Computed values

[r²SCAN] MgAg2 (space group Cmcm), (001) surface, 7.1 Å film: density of states within about 0.2 eV of the Fermi level = 0.349 states/eV per atom
[PET-MAD-S 1.6 (machine-learned potential)] NaCl-type HfC, Ti_Hf defect, site fraction 1/16: substitution energy = 0.3 eV
[GGA-PBE] Ru2Al3 (space group I4/mmm, no. 139): density of states within about 0.4 eV of the Fermi level = 0.326 states/eV per atom
[GGA-PBE] In2PSb (space group P-4m2, no. 115) (remark: doubtful): elastic constant C44 = 29.24 GPa, Poisson's ratio (Hill average) = 0.298, Vickers hardness (empirical estimate) = 3.235 GPa
[GGA-PBEsol] zinc-blende InP (space group F-43m), Sn substituting for In, 12.5% Sn: calculated gap between filled and empty levels = 0.000 eV
[DFT-LDA] Sb4Se3Te3 (space group C2/m, no. 12), free-standing 2D crystal, 1L nanosheet (remark: doubtful: it includes the strain energy of another functional's geometry): formation energy = -0.1 eV/atom
[r²SCAN+SOC] VW2Si6(010) surface (space group C2/m, no. 12), thickness t = 6.7 Å: work function = 4.3 eV
[WC] altaite (PbTe), V_Pb (q = 0) defect, 32-atom supercell: calculated widest gap near the Fermi level = 0.549 eV, calculated gap between filled and empty levels = 0.000 eV [expt.: undoped PbTe (rock salt, Fm-3m): band gap = 0.19 eV (4 K, earlier experiment)]
[LAK] AlSb, Sb_Al (q = 0) defect, 32-atom supercell, Al-rich conditions (remark: doubtful: it includes the strain energy of another functional's geometry): formation energy = 2.8 eV
[vdW-DF-cx] orthorhombic GeS, free-standing 2D crystal, 1L nanosheet: calculated band gap = 1.7 eV [expt.: GeS (Pnma): band gap = 1.6 eV (nanostructure, 60 layers, absorption edge)]
[GGA-PBEsol] Sn3SeTe2 (space group P-3m1), (11-20) surface, 6.6 Å film: work function = 4.3 eV
[GGA-PBE] CdO (space group Fm-3m, no. 225), Cl_O defect, site fraction 1/16 (remark: doubtful): substitution energy = 1.4 eV
[GGA-PBE] MgLiSn(110) surface (space group F-43m, no. 216), thickness t = 6.7 Å: density of states within about 0.2 eV of the Fermi level = 0.653 states/eV per atom
[r²SCAN+rVV10] germanane (GeH) (space group P-3m1, no. 164): volume = 17 Å³/atom
[GGA-PBEsol] delafossite CuRhO2 (space group R-3m, no. 166), Pd_Rh defect, x_Pd = 25%: lattice constant a = 3.082 Å, lattice constant c = 17.04 Å, mean distance from the doped site to its 6 nearest neighbours = 2.093 Å, change in volume per atom = 1.300 %
[GGA-PBEsol] PtAgCuZn (space group Pmm2), neutral Ag-on-Zn antisite, 32-atom cell: density of states within about 0.4 eV of the Fermi level = 0.320 states/eV per atom
[r²SCAN+D3(BJ)-ATM] rutile-type ZrO2, Bi_Zr defect, site fraction 1/8: calculated widest gap near the Fermi level = 2.481 eV, calculated gap between filled and empty levels = 0.000 eV [expt.: undoped ZrO2 (phase not stated): band gap = 5.6 eV (nominal reported gap)]
[PBE+D3] α-Si3N4 (remark: doubtful: it includes the strain energy of another functional's geometry): formation energy = -1.2 eV/atom [expt.: formation enthalpy = -850.9 kJ/mol (α)]
[DFT-LDA] 4H-SnS2, free-standing 2D crystal, 5 ML (remark: doubtful): electron affinity = 5.6 eV [expt.: SnS2 (P-3m1): electron affinity = 4.16 eV (single crystal, 300 K, slight surface contamination, possible band bending, XPS and IPES)]
[r²SCAN] MgAlB4(100) surface (space group Immm, no. 71), thickness t = 9.1 Å: surface energy = 2.7 J/m2
[PBE+D3(BJ)] WVS4 (space group C2/m, no. 12), free-standing 2D crystal, 2 ML: work function = 5.9 eV
[GGA-PBE] CuAl2O4 spinel: largest spin moment on one atom = 0.632 μB
[GGA-PBEsol] In2GaAlS6 (space group R3): calculated widest gap near the Fermi level = 0.908 eV, calculated gap between filled and empty levels = 0.908 eV
[GGA-PBEsol] MgZn2O3 (space group R3, no. 146), V_Mg (q = 0) defect (site 2 of 2), 24-atom supercell (remark: doubtful: the moment doesn't fit the electron count, so bands are partly filled on this k-mesh): net spin moment of the cell = 1.822 μB, largest spin moment on one atom = 0.297 μB